Computed values

PBE+rVV10L run on α-germanium(II) selenide, isolated sheet, 2 monolayers finished: valence band maximum below the vacuum level = 4.53 eV [observed: GeSe (orthorhombic (GeS-type, Pnma)): ionisation energy 5.47 eV (photoemission)]
DFT-PBE run on rutile TiO2 in P42/mnm, (110) surface, 16.1 Å film finished: valence band maximum below the vacuum level = 7.27 eV [observed: ionisation energy 8.2 eV ((110) face)]
rev-vdW-DF2 run on InAlSeTe in P3m1, isolated sheet, 3 monolayers (remark: doubtful) finished: valence band maximum below the vacuum level = 5.58 eV
PW91 run on zinc-blende SnGe, (110) surface, hydrogen-terminated film, 11.0 Å thick finished: valence band maximum below the vacuum level = 4.53 eV
DFT-PBEsol run on β-trisilicon tetranitride, (0001) surface, slab thickness = 4.4 Å finished: valence band maximum below the vacuum level = 5.89 eV
revPBE+D3(BJ) run on GaAl4P5 in Imm2, (100) surface, slab thickness = 7.7 Å finished: valence band maximum below the vacuum level = 5.64 eV
HSE06@PBE run on CaPbB4C4 in I422, (100) surface, slab thickness = 10.8 Å finished: valence band maximum below the vacuum level = 4.85 eV
revPBE+D3(BJ) run on aluminium arsenide, (110) surface, slab thickness = 8.0 Å finished: valence band maximum below the vacuum level = 5.27 eV [observed: AlAs (F-43m): ionisation energy 6 eV]
DFT-PBEsol run on cubic KSF, (110) surface, slab thickness = 11.5 Å finished: valence band maximum below the vacuum level = 8.34 eV
PBE+U run on Li2VO3 in Cc, (010) surface, slab thickness = 4.2 Å finished: valence band maximum below the vacuum level = 3.88 eV
DFT (LDA) run on yttrium monoaluminate in R-3c, (11-20) surface, slab thickness = 5.3 Å finished: valence band maximum below the vacuum level = 6.53 eV
HSE06@PBE run on InGaO3 in R-3, (0001) surface, slab thickness = 19.1 Å finished: valence band maximum below the vacuum level = 7.43 eV
PBE+D3(BJ) run on 6R-plumbous iodide, isolated sheet, 1-layer-thick film finished: valence band maximum below the vacuum level = 6.33 eV
DFT (r2SCAN) run on PbCl2-type barium dichloride, (010) surface, slab thickness = 4.7 Å finished: valence band maximum below the vacuum level = 8.17 eV
PBEsol+D3(BJ) run on Al2InGaTeSe3, isolated sheet (remark: doubtful) finished: valence band maximum below the vacuum level = 5.77 eV
DFT (r2SCAN) run on In3As2Sb in I-4m2, (100) surface, slab thickness = 6.6 Å finished: valence band maximum below the vacuum level = 4.89 eV
vdW-DF-cx run on SnPtS2Se2 in Pm, isolated sheet, 3 monolayers (remark: doubtful) finished: valence band maximum below the vacuum level = 6.05 eV
DFT (r2SCAN) run on Ge5SiAsP5, sheet (remark: doubtful) finished: valence band maximum below the vacuum level = 5.95 eV
PBE+D3(BJ) run on platinum disulphide in P-3m1, isolated sheet, 1-layer-thick film finished: valence band maximum below the vacuum level = 6.34 eV
PBE0@PBE run on Ga2Al3As5 in Imm2, (100) surface, slab thickness = 4.1 Å finished: valence band maximum below the vacuum level = 6.26 eV
DFT-PBEsol run on chalcopyrite magnesium silicon nitride, (110) surface, slab thickness = 4.9 Å finished: valence band maximum below the vacuum level = 5.06 eV
DFT-PBE run on Sc2AlN3 in P-3m1, (10-10) surface, slab thickness = 5.4 Å finished: valence band maximum below the vacuum level = 4.95 eV
PBEsol+D3(BJ) run on alpha-SnO in P4/nmm, sheet, 2 layers finished: valence band maximum below the vacuum level = 4.58 eV [observed: SnO (P4/nmm): ionisation energy 4.65 eV (film, p-type, measured in air, photoelectron spectroscopy in air)]
WC run on In2WO6 in P42/mnm, (001) surface, slab thickness = 19.3 Å finished: valence band maximum below the vacuum level = 4.63 eV